DFT results

Compound & Space group & System & Method & Remark & Average volume per atom [Å³ per atom] & experiment \\
\hline
tetragonal Cu$_{4}$PtNiCo$_{2}$ & No. 99 & - & PBE & - & 12.2 & - \\
rhombohedral W$_{2}$CdZnO$_{6}$ & No. 146 & at 10 GPa & PET-MAD-S 1.6 (machine-learned potential) & - & 10.9 & - \\
trigonal MoNb$_{2}$TiN$_{4}$ & No. 156 & biaxial ε$_{∥}$ = +1%, (11-20) plane & PET-MAD-S 1.6 (machine-learned potential) & - & 10.5 & - \\
β-bismuth monoiodide & - & +1% [100] uniaxial strain & LDA & - & 38.5 & unstrained BiI (C2/m): volume 39.78 Å³/atom (diffraction) \\
rock-salt SnTe & Fm-3m & +0.8% uniaxial strain along [110] & vdW-DF-cx & - & 31.5 & unstrained SnTe (Fm-3m): volume 31.11 Å³/atom (diffraction) \\
monoclinic Ni$_{3}$IrGe$_{2}$Si$_{2}$ & No. 6 & - & MACE-MPA-0 (machine-learned potential) & - & 13.5 & - \\
cubic silica & No. 227 & - & r2SCAN+D3(BJ) & - & 17.1 & volume 15.04 Å³/atom (diffraction) \\
hexagonal PdCo & No. 194 & - & r2SCAN & - & 13.1 & - \\
orthorhombic phosphorus & No. 64 & biaxial ε$_{∥}$ = +0.5%, (010) plane & PBE+D3(BJ) & - & 17.8 & unstrained P (Cmce): volume 19.03 Å³/atom (293 K, diffraction) \\
monoclinic TiZr$_{2}$Pb$_{3}$O$_{9}$ & No. 6 & biaxial ε$_{∥}$ = +2%, (001) plane & SevenNet-0+D3(BJ) (machine-learned potential) & doubtful & 14.6 & - \\
trigonal MoTiS$_{3}$Se & No. 156 & - & PBE+D3(BJ) & - & 18.3 & - \\
trigonal tellurium & - & - & PBEsol & - & 31.7 & volume 34.00 Å³/atom (diffraction) \\
Li2CuCl3 & P-3m1 & - & PET-OMat-S (machine-learned potential) & - & 16.9 & - \\
rhombohedral VNb$_{2}$TaN$_{4}$ & No. 160 & - & PBE & - & 10.3 & - \\
hexagonal tungsten mononitride & No. 194 & - & rev-vdW-DF2 & - & 10.1 & WN (P-6m2): volume 10.23 Å³/atom (diffraction) \\
hexagonal RuHfP & No. 189 & - & PBEsol & - & 14.7 & - \\
rhombohedral SnCo$_{2}$CdO$_{6}$ & No. 146 & - & PET-OMat-S (machine-learned potential) & - & 10.9 & - \\
14H-silicon carbide & - & biaxial ε$_{∥}$ = +0.8%, (0001) plane & MACE-MPA-0 (machine-learned potential) & - & 10.7 & unstrained SiC (P3m1): volume 10.35 Å³/atom (diffraction) \\
rhombohedral B$_{2}$NP & No. 160 & biaxial ε$_{∥}$ = -0.8%, (11-20) plane & LDA & - & 8.4 & - \\
monoclinic selenium & No. 12 & at 6 GPa & PBEsol & - & 20.3 & Se (P21/c) at ambient pressure: volume 29.25 Å³/atom (150 K, diffraction) \\
rhombohedral lithium bismuthate & No. 148 & - & SevenNet-0+D3(BJ) (machine-learned potential) & - & 12.5 & - \\
YFeO3 & Pm-3m & - & r2SCAN & doubtful & 10.9 & YFeO3 (Pnma): volume 11.19 Å³/atom (diffraction) \\
trigonal WTi$_{2}$Ta$_{3}$N$_{6}$ & No. 143 & biaxial ε$_{∥}$ = +1.2%, (0001) plane & PBE & - & 11.3 & - \\
trigonal MoV$_{2}$TaCN$_{3}$ & No. 156 & - & PBE & - & 9.7 & - \\
cubic WNb & No. 221 & - & LDA & - & 16.2 & - \\
tetragonal Hf$_{2}$Cu$_{2}$RbCsN$_{4}$ & No. 121 & biaxial ε$_{∥}$ = +1.5%, (001) plane & optB88-vdW & - & 19.6 & - \\
orthorhombic V$_{2}$CaLi$_{2}$O$_{7}$ & No. 63 & - & PBE+U & - & 10.4 & - \\
MgZnSnO4 & Imma & +2.4% biaxial strain in the (001) plane & PBEsol & - & 11.6 & - \\
tetragonal PbRbI$_{2}$Br & No. 123 & - & PET-OMAD-S (machine-learned potential) & - & 45.6 & - \\
tetragonal GaBN$_{2}$ & No. 115 & - & PET-OMAD-S (machine-learned potential) & - & 8.4 & - \\
orthorhombic titanium monoboride & No. 62 & biaxial ε$_{∥}$ = -1.6%, (001) plane & PET-OMAD-S (machine-learned potential) & - & 10.1 & unstrained TiB (Pnma): volume 10.67 Å³/atom (diffraction) \\
Hf7CN6 & R-3m & -1% biaxial strain in the (0001) plane & PET-OMat-S (machine-learned potential) & - & 11.7 & - \\